Calculated properties

When NaClO<sub>4</sub>·H<sub>2</sub>O in C2/c is calculated with r²SCAN, the electron mass (along b) is 0.56 m_e, the electron mass (at 4° from c) is 0.59 m_e and the electron mass (at 4° from the normal to the bc plane) is 0.63 m_e.

When C14H14Sn in P-1 is calculated with r²SCAN+rVV10, the energy above hull is 177 meV/atom, the cohesive energy is 4.95 eV/atom, the density is 1.85 g/cm³ and the formation energy with spin-orbit coupling is 0.021 eV/atom.

We ran r²SCAN+rVV10 on Ge<sub>3</sub>SnTe<sub>4</sub> in Pmmm and found that its shear modulus is 40.1 GPa, its Young's modulus is 95.4 GPa, its Poisson ratio is 0.19, its density is 6.37 g/cm³, its hydrostatic bulk modulus is 51.4 GPa and its universal anisotropy index is 2.0. As measured, Ge3SnTe4 (alloy, R3m) has a shear modulus of 16.5 GPa (resonant ultrasound spectroscopy at room temperature), a Young's modulus of 42.9 GPa (resonant ultrasound spectroscopy at room temperature), a Poisson's ratio of 0.29 (resonant ultrasound spectroscopy at room temperature) and a bulk modulus of 34 GPa (resonant ultrasound spectroscopy at room temperature).

When CoIrMnSn in F-43m is calculated with r²SCAN, the bulk modulus is 184 GPa.